Computed values

Q: What does r2SCAN meta-GGA give for BaSrV4N8 [P-31m] (at 600 K)?
A: The median group velocity of heat-carrying phonons along the direction of highest thermal conductivity is 2.2 km/s and the κ-weighted median phonon lifetime for transport along the most conductive direction is 5.1 ps.

Task: estimate the HSE06 with spin–orbit coupling result for BaSi7P10 [P1].
Answer: S (undoped, τ ∝ 1/DOS, 900 K) -749 uV/K

Task: estimate the r²SCAN+U+rVV10 result for MoC4O4F6 [P-1, triclinic].
Answer: largest phonon frequency in the Brillouin zone 1688 1/cm, highest LO phonon frequency at Γ 1688 1/cm, average phonon frequency ⟨ω⟩ 573 1/cm, Debye temperature from the mean phonon frequency 1099 K, max. phononic bandgap width 228 1/cm and E_ZPE 106.5 meV atom⁻¹

Task: estimate the r²SCAN+U+rVV10 result for 1T-vanadium(II) chloride (at 600 K).
Answer: 3rd-order/2nd-order force ratio in percent for thermal displacements with classical statistics 29, four-phonon share of heat-carrying phonon scattering in per cent 27 and wave-like tunneling share of κL in percent 1

Q: What does r²SCAN and r²SCAN+rVV10 give for InSbSe [Cm, monoclinic]?
A: The electronic part of the relative permittivity (εel) is 12.0, the ionic dielectric constant ε_ion is 5.91, the n is 3.47, the birefringence is 0.508, the electronic zero-frequency reflectivity R(0) is 0.305 and the electronic dipole polarizability is 16.6 Å³ per formula unit.

Task: estimate the r²SCAN+U result for Mn3OF5 [C2/m, monoclinic] (at 300 K).
Answer: frequency at 50% cumulative lattice thermal conductivity 69 1/cm and frequency at 90% cumulative lattice thermal conductivity 188 1/cm

Task: estimate the r2SCAN meta-GGA result for AlN [P42/mnm] (at 600 K).
Answer: 3rd-order/2nd-order force ratio in percent for thermal displacements with classical statistics 18, four-phonon share of heat-carrying phonon scattering in per cent 5 and wave-like tunneling share of κL in percent 0.00

Q: What does HSE06 with spin–orbit coupling give for electrons in Zr3Ni3Sb4 [I-43d]?
A: The Seebeck coefficient (1e+18 cm⁻³ doping, 900 K) is -178 uV/K, the Seebeck coefficient (1e+19 cm⁻³ doping, 900 K) is -269 uV/K, the Seebeck coefficient (1e+20 cm⁻³ doping, 900 K) is -189 uV/K and the Seebeck coefficient (1e+21 cm⁻³ doping, 900 K) is -76 uV/K.

Task: estimate the r²SCAN with spin–orbit coupling result for YCuMgTe3 (yttrium copper magnesium telluride) [P21/m, monoclinic] (remark: The undoped crystal's own electrons and holes change the coefficient by 10 μV/K or more up to 10¹⁸ per cm³ at 600 K and up to 10¹⁹ at 900 K, and the second set's often at heavier doping and lower temperature too. Those values hang on the gap, and on giving electrons and holes the same relaxation time. r2SCAN usually makes a gap too narrow. HSE06 gives these bands a gap of 0.88 eV).
Answer: intrinsic conductivity normalised by the scattering time τ along the axis of highest σ at room temperature 0.00013 ×10¹⁸ per Ω m s, intrinsic conductivity normalised by the scattering time τ along the axis of highest σ at 600 K 0.053 ×10¹⁸ per Ω m s, intrinsic conductivity normalised by the scattering time τ along the axis of highest σ at 900 K 0.51 ×10¹⁸ per Ω m s, second-largest eigenvalue of the σ/τ tensor at zero doping and 300 K 6e-05 ×10¹⁸ per Ω m s, second-largest eigenvalue of the σ/τ tensor at zero doping and 600 K 0.025 ×10¹⁸ per Ω m s and second-largest eigenvalue of the σ/τ tensor at zero doping and 900 K 0.23 ×10¹⁸ per Ω m s

Task: estimate the r2SCAN meta-GGA result for Ti3SiO [Cmcm, orthorhombic].
Answer: ωp 3.1 eV, rms Fermi velocity 0.36 ×10⁶ m/s, total DOS at the Fermi level (both spins) 0.36 per eV per atom, λe-ph 0.26, transport electron-phonon coupling constant 0.27 and median phonon energy weighted by α_tr²F(ω)/ω 30 meV

Task: estimate the r²SCAN+U result for AgMnO2 (silver manganese oxide) [C2/m, monoclinic].
Answer: vibrational free energy at 50 K 59 meV atom⁻¹, vibrational free energy at 100 K 56 meV atom⁻¹, vibrational free energy at 200 K 44 meV atom⁻¹, vibrational free energy at 298 K 25 meV atom⁻¹, vibrational free energy at 600 K -74 meV atom⁻¹ and vibrational free energy at 1000 K -260 meV atom⁻¹

Task: estimate the r2SCAN meta-GGA result for Sr4Ta2O9 (strontium tantalum oxide) [P63/m, hexagonal].
Answer: minimum Ta–O interatomic distance 1.89 Å and minimum Sr–O interatomic distance 2.46 Å

Q: What does HSE06 with spin–orbit coupling give for p-type carriers in cubic rubidium lead fluoride?
A: The maximum PF/τ at room temperature is 2.3 ×10¹⁰ W/(m K² s), the maximum PF/τ at 600 K is 6.4 ×10¹⁰ W/(m K² s) and the maximum PF/τ at 900 K is 12 ×10¹⁰ W/(m K² s).

Q: What does r2SCAN meta-GGA give for In3GaO6 (indium gallium oxide) [R-3, rhombohedral] (at 600 K)?
A: The median mean free path Λ of thermal energy carriers is 46 nm, the thermal-conductivity-weighted median phonon group velocity is 3.1 km/s and the median phonon scattering time for heat-carrying modes is 12 ps.

Q: What does r²SCAN+rVV10 give for ZnBeTe2 [Cm]?
A: The vibrational free energy at 50 K is 37 meV atom⁻¹, the vibrational free energy at 100 K is 32 meV atom⁻¹, the vibrational free energy at 200 K is 12 meV atom⁻¹, the vibrational free energy at 298 K is -18 meV atom⁻¹, the vibrational free energy at 600 K is -151 meV atom⁻¹ and the vibrational free energy at 1000 K is -386 meV atom⁻¹.

Q: What does r2SCAN meta-GGA give for cubic germanium selenide?
A: The mean atomic volume is 22.2 Å³/atom.
Experiment gives GeSe (Pnma) a volume of 22.57 Å³/atom (diffraction).

Q: What does r²SCAN+U and HSE06 give for ZnMnTeO6 [P-31c, trigonal]?
A: The wavenumber of the most intense infrared band is 504 1/cm, the highest infrared intensity among the vibrational modes is 3001 km/mol, the infrared intensity sum is 6857 km/mol and the highest longitudinal-optic (LO) polar mode frequency is 743 1/cm.

Q: What does r²SCAN+rVV10 give for AgInSnSe4 (silver indium tin selenide) [Imma, orthorhombic]?
A: The minimum Ag–Se interatomic distance is 2.58 Å, the minimum Sn–Se interatomic distance is 2.69 Å and the minimum In–Se interatomic distance is 2.74 Å.

Q: What does r²SCAN with spin–orbit coupling give for conduction electrons in magnesium sulfide [R3m, rhombohedral]?
A: The maximum S²σ/τ at room temperature for abs(S) ≥ 100 μV/K is 2.0 ×10¹⁰ W/(m K² s), the maximum S²σ/τ at 600 K for abs(S) ≥ 100 μV/K is 4.7 ×10¹⁰ W/(m K² s) and the maximum S²σ/τ at 900 K for abs(S) ≥ 100 μV/K is 21 ×10¹⁰ W/(m K² s).

Q: What does HSE06 with spin–orbit coupling give for p-type carriers in pyrite-type GeN2 [Pa-3, cubic]?
A: The Seebeck coefficient (1e+18 cm⁻³ doping, 300 K) is 587 uV/K, the Seebeck coefficient (1e+19 cm⁻³ doping, 300 K) is 389 uV/K, the Seebeck coefficient (1e+20 cm⁻³ doping, 300 K) is 197 uV/K and the Seebeck coefficient (1e+21 cm⁻³ doping, 300 K) is 53 uV/K.

Q: What does r2SCAN meta-GGA give for MgZrN2 (magnesium zirconium nitride) [Pnma, orthorhombic]?
A: The rms vibrational amplitude of N in the a direction at 298 K is 0.073 Å, the b-axis RMS displacement of N at 298 K is 0.065 Å and the square root of the c-axis mean-square displacement (MSD) of N at 298 K is 0.073 Å.

Q: What does r²SCAN and r²SCAN+rVV10 give for Al3AsTe3 [Cm, monoclinic]?
A: The max. EO coefficient rij is 4.46 pm/V, the largest product of the cubed refractive index and the Pockels coefficient is 95.1 pm/V and the largest electro-optic n³r normalised to the permittivity along the field is 9.33 pm/V.

Q: What does r²SCAN+rVV10 give for Bi2SbSe3 [P-3m1, trigonal]?
A: The average phonon frequency ⟨ω⟩ is 102 1/cm, the Debye temperature from the mean phonon frequency is 196 K, the max. phononic bandgap width is 0 1/cm, the E_ZPE is 19.0 meV atom⁻¹ and the specific heat at constant volume at 298 K is 0.188 kJ/(kg K).

Task: estimate the HSE06 hybrid DFT result for La2CuAlS5 [Cmc21].
Answer: electronic part of the relative permittivity (εel) 6.72, n 2.59, birefringence 0.027, electronic zero-frequency reflectivity R(0) 0.196 and electronic dipole polarizability 29.9 Å³ per formula unit